Calculated properties

Ni2BiBr [P-4m2] | LDA (VWN) | DOS within ~0.2 eV of E$_F$ 0.573 states/eV per atom | mean Fermi velocity ⟨v$_F$⟩ 1.608 10⁵ m/s
LiScAuSn [F-43m] | PET-OMat-S (machine-learned potential) | wavenumber of the lowest-lying optical phonon at the Brillouin zone centre (negative if imaginary) 105.1 cm-1
InAlP$_2$ [P-4m2], under uniaxial strain of +2% in the [001] direction, other dimensions fixed | DFT-PBE | theoretical lowest direct bandgap 1.592 eV; vs experiment: In0.5Al0.5P (zincblende random alloy, F-43m): smallest direct gap = 2.6 eV (film, low-temperature optical absorption)
CdZnTe$_2$ [R3m] | DFT-PBEsol | transverse elastic wave velocity in the polycrystal 1.770 km s⁻¹ | Θ$_D$ (elastic) 188.5 K
Rb$_2$NaVO$_4$ [P2$_1$/m] | PBE+U | net magnetization 0.00 μ_B/atom
CuScNF [P3m1] | DFT-r2SCAN | volume 14.7 A^3/atom
Li$_2$FeCoP$_2$ [P-4m2] | PET-OMat-S (machine-learned potential) | ΔE$_f$ -0.70 eV per atom
Ni$_2$AlAs [Pmn2$_1$], +1.6% equibiaxial strain in (001) | RPBE | DOS within ~0.2 eV of E$_F$ 0.319 states/eV per atom
Al$_2$NP [P-6m2] | DFT (LDA) (remark: doubtful) | directionally averaged hole effective mass (harmonic mean) 1.160 m_e
LiC [Immm] | SCAN (remark: doubtful; without LO-TO splitting) | maximum zone-center phonon frequency (no LO-TO splitting) 1943 cm-1; vs experiment: highest zone-centre phonon = 1872 cm⁻¹ (powder, Raman at room temperature)
Fe$_3$AlO$_6$ [R3] | SevenNet-l3i5 (machine-learned potential) | C44 85.22 GPa | Poisson's ratio ν$_H$ in the Hill approximation 0.210 | polycrystalline longitudinal sound velocity 7.101 km s⁻¹ | transverse elastic wave velocity in the polycrystal 4.303 km s⁻¹ | Θ$_D$ (elastic) 655.7 K
RbC$_8$ [P6/mmm], -3% equibiaxial strain in (0001) | DFT-PBEsol (remark: doubtful: it relaxed to a cell whose proportions differ from the given one's by over 8%) | volume 12.8 A^3/atom
CoIrAgCu [P3m1] | MACE-MPA-0 (machine-learned potential) | wavenumber of the lowest-lying optical phonon at the Brillouin zone centre (negative if imaginary) 47.37 cm-1
Sn₃ReS₆Se₂ [P3m1, no. 156] | PBE+D3(BJ) | DOS within ~0.4 eV of E$_F$ 0.261 states/eV per atom
Co$_{10}$NiCu [P3m1] | DFT (LDA) | net magnetization 1.37 μ_B/atom
CoPt$_2$Ni [Cmmm], +0.75% equibiaxial strain in (100) | DFT-PBEsol (remark: not the ground state) | volume 13.0 A^3/atom